Calculated properties

crystal & space group & system & theory & remark & result & experiment \\
\hline
BaNH & #160 & - & HSE06 & - & theoretical least direct gap 2.47 eV & - \\
Ag₄TeS₇ & #1 & - & r2SCAN & - & density 4.58 g/cm³; energy above competing phases 65 meV/atom; cohesive energy 2.89 eV/atom & - \\
ThGeTe & #129 & - & r2SCAN & - & formation energy -1.10 eV/atom & - \\
Cs₂Al[B(OH)₄](OH)₄ & #81 & gap: G0W0 & the Bethe-Salpeter equation (on r2SCAN's bands, from G0W0's gap) & - & theoretical photon energy of the first bright exciton (counted from G0W0's gap) 7.51 eV & - \\
PtCuIn₃Sn & #25 & - & PBEsol & - & density 9.45 g/cm³; states at Fermi level 0.32 per eV per atom & - \\
AcOBr & #129 & - & r2SCAN & without LO-TO splitting & highest zone-center phonon frequency 430 cm-1 & - \\
LiGe & #123 & compare: structure & LDA against the same structure & - & energy in LDA above the lower structure in its try's report -3 meV per atom & - \\
La₄P₃Se & #221 & - & r2SCAN+rVV10 & - & formation energy -1.98 eV/atom & - \\
TiMnAs & #62 & - & r2SCAN & - & formation energy -0.76 eV/atom & - \\
alpha-B2O3 & P3121 & - & HSE06 & - & formation energy -2.47 eV/atom & formation enthalpy -1272 kJ/mol (hexagonal) \\
CaMg₅Sb₂As₂ & #164 & - & HSE06 & - & theoretical band gap 1.05 eV & - \\
CsAlBr₄ & #62 & - & r2SCAN+rVV10 & - & density 3.64 g/cm³; energy above competing phases 5 meV/atom; cohesive energy 3.37 eV/atom & - \\
CuAl2-type AgIn₂ & - & - & r2SCAN & - & volume 22.4 Å³/atom & volume 22.17 Å³/atom (diffraction) \\
ThSi2-type BaGe₂ & - & - & PBEsol & - & rise of the phonon-limited resistivity with temperature at 300 K 0.34 % per K & - \\
2H-MoTe₂ & - & - & r2SCAN+rVV10 & - & hole mass in the heaviest direction 1.88 mₑ; holes' distance to the next band at their edge 0.50 eV; electrons' least distance to the next band, among the states near their edge 0.42 eV; holes' least distance to the next band, among the states near their edge 0.04 eV; complexity factor of the electrons 6.1 & - \\
CsIO₃ & #160 & - & HSE06 & - & electronic permittivity 2.91; lowest optical vibration at Γ 67 cm⁻¹; highest vibration at Γ, with the longitudinal shift 837 cm⁻¹ & - \\
CaMg₂Pd & #63 & - & phonons alone in PBEsol, at 300 K & - & mean free path of electrons at 300 K 13.7 nm & - \\
Ba₉V₂O₈(PO₄)₄ & #164 & - & r2SCAN & - & net magnetic moment 0.00 μB/atom & - \\
BeB₂O₄ & #148 & - & r2SCAN & - & density 3.16 g/cm³; energy above competing phases -25 meV/atom; cohesive energy 6.64 eV/atom & - \\
NaNbO₃ & #167 & - & r2SCAN+rVV10 & - & formation energy -2.77 eV/atom & NaNbO3 (orthorhombic perovskite, Pbcm): formation enthalpy -1299 kJ/mol (powder, 298 K, oxide melt solution calorimetry with thermochemical cycle) \\
Cs₂MnTe₂ & #72 & - & r2SCAN+rVV10 & - & net magnetic moment 0.00 μB/atom & - \\
FePS & #14 & temperature: 300 & Boltzmann equation in r2SCAN & - & mean lattice thermal conductivity at 300 K by the Boltzmann equation in r2SCAN 53.61 W/(m K); share of the lattice thermal conductivity that is tunnelling between modes at 300 K by the Boltzmann equation in r2SCAN 0.0 % & - \\
Th₂PaPt₄ & #1 & - & r2SCAN & - & theoretical band gap 0.00 eV & - \\
KScTe₂ & #156 & - & r2SCAN+rVV10 & - & formation energy -1.36 eV/atom & - \\
FeNi₂P₂ & #156 & - & r2SCAN & - & volume 11.9 Å³/atom & - \\
MgTeO4 & Cmmm & - & DD-r2SCANH with spin-orbit coupling & - & excess of the least direct gap over the band gap by DD-r2SCANH 0.00 eV & - \\
La₃AgSnS₇ & #173 & - & r2SCAN & - & static dielectric constant 16.5 & - \\
Pa2CN2 & P-3m1 & - & r2SCAN & - & formation energy -1.45 eV/atom & - \\
WReB & #46 & - & PBEsol & - & logarithmic mean energy of the phonons that couple 19.1 meV; London penetration depth without defects 39 nm; coherence length without defects 83 nm; spread of the superconducting gap over the Fermi surface 36 %; product of λ and the phonons' mean square energy 492 meV² & - \\
Hf₂CH₂ & #164 & - & r2SCAN & - & formation energy -0.89 eV/atom & - \\
RhIrP & #216 & - & r2SCAN & - & net magnetic moment 0.00 μB/atom & - \\
SrMgH₄ & #36 & - & r2SCAN & - & volume 12.4 Å³/atom & - \\